Ta2CoRu5 [I4/mmm, tetragonal] by OFR2 -> calculated band gap 0.0 eV
SnHfSi2O8 [Cmm2] by PBEsol -> electron effective mass 0.36 electron masses
RbReCl6 [R-3], on the lattice of CsReCl6 by rev-vdW-DF2 -> density of states within about 0.2 eV of the Fermi level 0.637 states/eV per atom, spin polarisation near the Fermi level 99.99 %, largest spin moment on one atom 1.529 μB
hexagonal molybdenum monophosphide, +0.75% shear deformation between [11-20] and [1-100] by HSE06 -> calculated band gap 0.0 eV; vs measured: unstrained MoP (P-6m2): band gap = 0 eV (a metal, no gap)
stannite CuZn2InS4 [I-42m, tetragonal], uniaxial [110] strain of +2.4%, laterally clamped by HSE06 -> calculated smallest direct gap 1.942 eV, energy relative to the unstrained cell 4.337 meV/atom, uniaxial stress, positive in tension 2.741 GPa
SrCa3Te2S2 [Cmmm, orthorhombic], under biaxial strain of -0.75% in the (001) plane by AK13 -> calculated band gap 3.0 eV
SrZnInAl2 [Imm2, orthorhombic] by PBEsol -> bulk modulus 56 GPa
NaLi2BrI2 [I4/mmm, tetragonal] by AM05 -> lowest optical phonon at the zone centre (negative if imaginary) 40.83 cm⁻¹, mean electronic relative permittivity 3.665, long-wavelength refractive index (mean over directions) 1.914, birefringence (extraordinary less ordinary index) -0.022
Sr2AlNbO6 [Fm-3m], +1% biaxial strain in the (001) plane by PBEsol -> volume 12 Å³ per atom
In2Al2P3Sb [R3m], +2% biaxial strain in the (11-20) plane, other dimensions held by PBEsol (remark: without LO-TO splitting) -> highest zone-center phonon 407 cm⁻¹
MgGeAs2 [I-42d] by HSE06 -> calculated band gap 1.5 eV
Sr2GeSiN4 [I-4, tetragonal] by MACE-MPA-0+D3(BJ) (machine-learned potential) -> shear modulus (Hill average) 73.55 GPa, Young's modulus (Hill average) 187.1 GPa, elastic constant C11 303.7 GPa, elastic constant C12 76.15 GPa, elastic constant C13 96.46 GPa, elastic constant C33 148.4 GPa
SrBaNI [P-6m2, hexagonal] by PBEsol (remark: without LO-TO splitting) -> highest zone-center phonon 401 cm⁻¹
Cd4SSe2Te [R3m, rhombohedral] by LDA -> density of states within about 0.2 eV of the Fermi level 0.207 states/eV per atom
AuAgIn4 [P4/mmm, tetragonal] by HSEsol (remark: without LO-TO splitting) -> highest zone-center phonon 157 cm⁻¹
MgAg2Al2 [C2/m], at 4.5 GPa by LDA -> volume 16 Å³ per atom